Computed values

crystal; space group; system; theory; remark; result; experiment
KLiNb2O6; R3, #146; -; r²SCAN; -; heat of formation -2.73 eV per atom; -
CdSnS3; R3m, #160; free-standing 2D crystal, 2L; PBE+D3(BJ); doubtful; work function φ 6.66 eV; -
PtRu2GaAl2(100); Cmmm, #65; 10.6 Å thick; DFT-LDA; -; work function φ 4.92 eV; -
tantalum ditelluride (TaTe2); P6_3/mmc, #194; P_Te, 1/16 substitution; DFT-LDA; doubtful: it includes the strain energy of another functional's geometry; ΔE_sub 0.19 eV; -
Li4WO4; I4/m, #87; -; MACE-MPA-0 (machine-learned potential); doubtful: it relaxed to a cell whose proportions differ from the given one's by over 8%; volume per atom 11.5 Å³/atom; -
cuprous oxide (Cu2O); Pn-3m, #224; -; r²SCAN; -; calculated direct band gap 0.769 eV; band gap = 2.2 eV (cuprite)
GaS; R-3m; sheet, 2 layers; HSE06@PBE; -; electron affinity 3.41 eV; -
RbAgO; I4/mmm; Pb substituting for Ag, 1 in 12; r²SCAN; doubtful: it includes the strain energy of another functional's geometry; ΔE_sub 0.39 eV; -
2H-tungsten diselenide; -; neutral Va_W, Se-rich environment, 24 atoms per supercell; AM05; doubtful: it includes the strain energy of another functional's geometry; E_f 3.20 eV; -
double perovskite Ba2ZnMoO6(110); -; 11.6 Å thick; GGA-PBE; -; "average distance from each atom to its closest neighbor 2.104 angstrom; film thickness (nucleus to nucleus) 11.24 angstrom; min. internuclear distance 1.777 angstrom"; -
Pb2SiGeO6; Cm, #8; -; HSE03; doubtful: it includes the strain energy of another functional's geometry; excess enthalpy over a mechanical mixture of Cm PbGeO3 and Cm PbSiO3 74.82 meV/atom; -
M'-yttrium tantalate(010); -; 16.3 Å thick; GGA-PBEsol; -; electron affinity 3.52 eV; -
CuPt-ordered InAlP2; R3m; (11-20) surface, 6.0 Å film; GGA-PBE; -; electron affinity 4.96 eV; -
BaSrZr2O6; Fm-3m, #225; -; MACE-MPA-0 (machine-learned potential); -; θD from the mean sound velocity 530.0 K; -
MnAuSb; F-43m, #216; Co_Mn, dopant: Co, 25%; GGA-PBEsol; not the ground state; "unit-cell parameter a 6.297 angstrom; doped-site bond distance d_avg, averaged over the 4 nearest neighbours 2.720 angstrom; ΔV/V (per-atom volumes) -1.989 %"; -
CdIn2(001); C2/m, #12; 22.8 Å thick; PET-OMAD-S (machine-learned potential); doubtful; surface energy per unit area 0.36 J/m^2; -
titanium monoselenide (TiSe); Pnma, #62; (001) surface, 12.3 Å thick; GGA-PBEsol; -; surface energy per unit area 1.28 J/m^2; -
NaAgSc2Te2Se2; P4/mmm, #123; Zn_Ag, 1/4 substitution; optB86b-vdW; -; density of electronic states g(E) within roughly 0.4 eV on either side of the Fermi level 0.278 states/eV per atom; -
wurtzite SiGe; -; -; r²SCAN; -; volume per atom 21.3 Å³/atom; -
HfPt2Se6; C2/m, #12; free-standing 2D crystal, 1 layer thick; DFT-LDA; -; calculated bandgap 0.63 eV; -
LaMnSi2; Cmcm; (001) surface, 4.0 Å film; GGA-PBEsol; -; work function φ 3.57 eV; -
rutile-type tungsten dioxide; -; -; GGA-PBEsol; -; volume per atom 11.0 Å³/atom; WO2 (P21/c): volume = 11.09 Å³/atom (diffraction)
Mg2Cd4SeTe5; Cm, #8; -; MACE-MPA-0+D3(BJ) (machine-learned potential); -; volume per atom 33.4 Å³/atom; -
WC-type molybdenum mononitride(11-20); P-6m2, #187; 5.7 Å thick; DFT-LDA; -; density of electronic states g(E) within roughly 0.2 eV on either side of the Fermi level 0.473 states/eV per atom; -